First-principles data

We ran HSE06 on hafnium indium nitride (Hf2In2N) (R-3m, rhombohedral) and found that its lowest optical phonon at the zone centre (negative if imaginary) is 55.50 cm⁻¹.

When niobium nickel aluminum germanide (Nb2Ni4Al3Ge3) (I4/mmm, tetragonal) (at 20 GPa) is calculated with r2SCAN, the lowest optical phonon at the zone centre (negative if imaginary) is 113.7 cm⁻¹.

When Sc3ZrCu2 intermetallic (P4/mmm, tetragonal) is calculated with PET-OMat-S (machine-learned potential), the volume is 19 Å³/atom.

When K2SrIn intermetallic (P4/mmm, tetragonal) is calculated with r²SCAN+SOC, the volume is 51 Å³/atom.

When rock salt KF is calculated with PBEsol+D3(BJ), the volume is 18 Å³/atom. Experiment gives it a volume of 19.11 Å³/atom (diffraction).

We ran HSE06+D3(BJ) on C6Br4O6Ru2 (C2/m, monoclinic) and found that its volume is 19 Å³/atom.

When GaAgGeSe4 (I-4, tetragonal) (-1.2% uniaxial strain along [100]) is calculated with HSE06, the computed band gap is 2.2 eV. As measured, unstrained Ag0.5Ga0.5Ge0.5Se2 (alloy, I-42d) has a band gap of 1.85 eV (optical absorption).

When strontium tin fluoride (SrSnF6) (Fm-3m, cubic) is calculated with PBEsol, the volume is 21 Å³/atom.

We ran MN12-L on AgScSeTe (R-3m, rhombohedral) (at 0.5 GPa) and found that its computed smallest direct gap is 1.661 eV.

We ran vdW-DF3-opt2 on BaInAl intermetallic (I4/mmm, tetragonal) and found that its density of states within about 0.2 eV of the Fermi level is 0.596 states/eV per atom, its shear modulus (Hill average) is 18.41 GPa, its Young's modulus (Hill average) is 45.43 GPa, its elastic constant C11 is 48.75 GPa, its elastic constant C12 is 24.13 GPa and its elastic constant C13 is 13.86 GPa.

We ran WC on AlP (P42/mnm) (on the lattice of AlAs) and found that its computed band gap is 1.6 eV. Measurements on unstrained AlP (phase not stated) find a band gap of 2.5 eV (at 0 or 4 K).

When ordered Ni2Ge0.5Si0.5 (P4/mmm, tetragonal) is calculated with PBEsol (remark: without LO-TO splitting), the top optical phonon is 426 cm-1.

When manganese mercury telluride (Mn3HgTe4) (P1, triclinic) (+1.5% uniaxial strain along [010]) is calculated with HSE06, the largest spin moment on one atom is 4.485 μB.

When Ca3BSbO3 (P63/mmc) is calculated with PBEsol (remark: doubtful: two programs disagree under PBEsol), the lowest optical phonon at the zone centre (negative if imaginary) is 60.99 cm⁻¹.

When cesium lithium silver telluride (CsLiAg2Te2) (P-3m1, trigonal) is calculated with MS-PBEl, the volume is 30 Å³/atom.

When Hf3S2SeTe3 (R3, rhombohedral) is calculated with rev-vdW-DF2, the lowest optical phonon at the zone centre (negative if imaginary) is 69.47 cm⁻¹.